Calculated properties

Within r2SCAN meta-GGA, Ta7W (P-4m2) is found to have a volume per atom of 18.2 Å³/atom.
Within r2SCAN meta-GGA, La2Ni2I (C2) is found to have a ρel-ph (T = 300 K, lowest-resistivity direction) of 101.84 micro-ohm cm, a ρ_max/ρ_min over crystal directions of 12.63, a r2SCAN electron-phonon resistivity at 77 K in the Ziman approximation of 33.76 micro-ohm cm, a phonon-limited temperature coefficient of resistivity α (r2SCAN, 300 K) of 0.347 % per K, a τ_Drude (300 K, r2SCAN) of 9.5 fs and an unscreened plasma frequency ωp from the r²SCAN functional of 1.75 eV.
The (111) surface of ThRu3C (Pm-3m, #221) was studied in r2SCAN+rVV10, where its E_vac − EF equals 4.30 eV.
Ba2ZnS3 (Pnma, #62) was studied in r2SCAN, averaged at 300 K, over all directions, where its mean hole effective mass mh* equals 1.52 mₑ.
Sc4SbTe3 (Pm-3m) was studied in r2SCAN meta-GGA, where its redness minus yellowness (a* − b*) equals 10.
InGa3O6 (R-3, #148) was studied in HSE06 hybrid DFT, where its computed minimum direct energy gap equals 3.99 eV. In experiments on In0.5Ga1.5O3 (alloy, monoclinic beta-Ga2O3 type (dominant), C2/m), the band gap is 4.55 eV (film).
MnAg2 (Immm) was studied in r2SCAN meta-GGA, where its modulus of rigidity (G) equals 27 GPa and its elastic modulus (E) equals 74 GPa.
Within HSE06 hybrid DFT, MnGaAl2Sb3Se (R3m, #160) is found to have a computed bandgap energy of 1.27 eV.
Within optB86b-vdW, tin monosulfide (P4/nmm, #129) is found to have a volume per atom of 25.0 Å³/atom. Experiment gives SnS (Pnma) a volume of 24.31 Å³/atom (diffraction).
Within r2SCAN+rVV10, the (2-1-12) surface of SrBi2O6 (P-31m) (remark: may be polar) is found to have a surface formation energy of 0.99 J m⁻².
Within HSE06 hybrid DFT, Zn2GaO2N (Cmc21) is found to have a net magnetization of 0.00 Bohr magnetons per atom.
Mn2Co4AlSi (R-3m, #166) was studied in r2SCAN meta-GGA, where its modulus of rigidity (G) equals 128 GPa and its elastic modulus (E) equals 321 GPa.
The (101) surface of HgZnGeS4 (I-4) was studied in r2SCAN meta-GGA (remark: may be polar), where its surface formation energy equals 0.56 J m⁻².
Within GW (G0W0@r2SCAN), B2P2O7F2 (R-3) is found to have a computed bandgap energy of 11.35 eV.
Within r2SCAN+rVV10, Cs2BeGeTe4 (Fddd) is found to have a volume per atom of 38.8 Å³/atom.
CaBe2As2 (P-3m1, #164) was studied in Meep, on r2SCAN with the gap of HSE06, where its polarization extinction ratio (PER) of the wire grid at 365 nm equals 18.9 dB and its pass-axis transmittance of the wire grid at 365 nm equals 71 %.
Within r2SCAN+rVV10, LiGaAlAsTe2 (Cmc21, #36) is found to have a computed bandgap energy of 1.24 eV.
copper molybdate (Cm, #8) was studied in r2SCAN meta-GGA, where its volume per atom equals 15.3 Å³/atom. As measured, CuMoO4 (P-1) has a volume of 11.13 Å³/atom (diffraction).
In3AsS3 (Cm, #8) was studied in HSE06 with spin-orbit coupling where it matters, over all directions, where its electron effective mass equals 0.16 mₑ.
LaSc2AlTe6 (Cmc21, #36) was studied in HSE06 hybrid DFT, where its net magnetization equals 0.00 Bohr magnetons per atom.
Cs4MgZn5Te8 (I222, #23) was studied in r2SCAN meta-GGA, where its ΔHf equals -0.93 eV per atom.
MgZn2O3 (Imm2, #44) was studied in r2SCAN meta-GGA, where its computed bandgap energy equals 1.99 eV. In experiments on MgZn2O3 (alloy, P63mc), the band gap is 3.99 eV (film, optical transmission).
Al2Rh4O9 (P-3c1, #165) was studied in HSE06 hybrid DFT, where its net magnetization equals 0.00 Bohr magnetons per atom.
Within r2SCAN meta-GGA, the (11-22) surface of Pd3CuZn5 (P-31m, #162) is found to have an E_vac − EF of 4.70 eV.
Within HISS, CuBSeS (Cc, #9) is found to have a computed HISS band gap of 2.79 eV and a computed Eg^dir − Eg (HISS) of 0.00 eV.
Within r2SCAN meta-GGA, the (11-20) surface of Mn2Ni8Ga3Al2Si (R-3m, #166) is found to have a surface formation energy of 1.58 J m⁻².
Within r2SCAN, for the best-conducting or the mean polarisation, LaTiN2 (Pnma, #62) (wavelength: 5000, thickness: 10) (remark: above a zero of ε1 at 1.41 eV that is too damped to count) is found to have a lowest plasmon energy (best-conducting or mean polarization) of 12.68 eV.
RuPdAl2 (P4/mmm, #123) was studied in r2SCAN meta-GGA, where its bulk modulus B equals 202 GPa.
The (010) surface of Li5TaO5 (C2/m, #12) was studied in r2SCAN meta-GGA, where its surface formation energy equals 0.72 J m⁻².
Within r2SCAN+rVV10, the (110) surface of Li2TiSe3 (C2/m, #12) is found to have a surface formation energy of 0.53 J m⁻².
Within r2SCAN meta-GGA, EuFe4P12 (Im-3) is found to have a net magnetization of 0.31 Bohr magnetons per atom.
Within HSE06 with independent particles, at long wavelengths, LiBiS2 (Pnma, #62) is found to have a static birefringence Δn (HSE06, IPA) of 0.197 and a static refractive index (HSE06, independent-particle approximation) of 2.63.